PBE0 gives inverse perovskite LiBaF3 a volume of 12.7 Å^3/atom.
DFT-r2SCAN predicts that tetragonal Sr3Zr2O7 (I4/mmm, no. 139) has a volume of 15.0 Å^3/atom.
r2SCAN+U gives cubic HgMoF3 (Pm-3m, no. 221) a volume of 15.3 Å^3/atom.
DFT-PBEsol gives tetragonal Ni5Be3 (P4/mmm, no. 123) a volume of 9.0 Å^3/atom.
r2SCAN+rVV10 gives rhombohedral PbHfO3 (R3c, no. 161) a volume of 14.0 Å^3/atom. Measurements on PbHfO3 (Pbam) find a volume of 14.12 Å³/atom (diffraction).
DFT-r2SCAN gives Zr4SiP (I422) a volume of 18.9 Å^3/atom.
r2SCAN+rVV10 predicts that trigonal Sr2Bi2Te5 (P-3m1, no. 164) has a volume of 36.0 Å^3/atom.
r2SCAN+rVV10 predicts that trigonal Ag2SnTe3 (P-3m1, no. 164) has a volume of 26.2 Å^3/atom.